Calculated properties

crystal  symmetry  case  theory  remark  calculated band gap [eV]  lab value
Ir3Ni3Cd8  C2/m  -  GGA-PBE  -  0.00  -
HfO2  P42/nmc  at 2.5 GPa  HSE06@PBE  -  6.47  HfO2 (monoclinic, P21/c) at ambient pressure: band gap = 5.7 eV
ZnGaAl  P4mm  -  r²SCAN  -  0.00  -
monoclinic Cu2GeS3  Cc  -  HSE  -  0.91  band gap = 1.59 eV (exciton photoluminescence)
AlInO3  R3m  -  GW (G₀W₀@PBEsol)  -  3.98  -
CdI2-type HfSe2  -  -  GGA-PBEsol  -  0.19  band gap = 1.1 eV
pyrochlore Y2Ge2O7  -  -  PW91  doubtful: the k-points may have missed a band edge, or a crossing of bands  3.22  -
TaScY2O7  Cmmm  on the lattice of La2ScTaO7  GGA-PBEsol  -  2.85  -
LuYLa2O6  P3m1  at 3 GPa  HSE06@PBE  -  5.60  -
hexagonal GaN  -  -1% uniaxial strain along [1-100]  GGA-PBE  -  1.90  unstrained GaN (2H, P63mc): band gap = 3.39 eV (direct)
ordered Mg0.2Zn0.8O  I-4m2  +1% biaxial strain in the (110) plane  WC  -  1.10  Mg0.2Zn0.8O (wurtzite, P63mc): band gap = 3.58 eV (film, 300 K, UV-Vis transmittance and reflectance)
TiSiN2O  Cc  -0.5% uniaxial strain along [001]  HSEsol  -  3.78  -
Sn2TiS4Se2  P3m1  +6.75% shear strain between [1-100] and [0001]  HSE03  -  0.66  -
Nb3Zr3C4  P3m1  -  r²SCAN  -  0.00  -
Cd2Pb2S3Se  P3m1  -  PBE0  -  2.51  -
CuAu-ordered GaP0.5As0.5  -  -  GW (G₀W₀@PBE)  -  1.73  GaP0.5As0.5 (alloy, F-43m): band gap = 2.0 eV (300 K)